K3NaRu2O8 (C2/c) / r2SCAN / total magnetic moment per atom 0.00 μB per atom
GeTe (Pnma) / r2SCAN+rVV10 / calculated band gap 0.30 eV [lab value: GeTe (distorted rock salt, R3m): band gap 0.6 eV]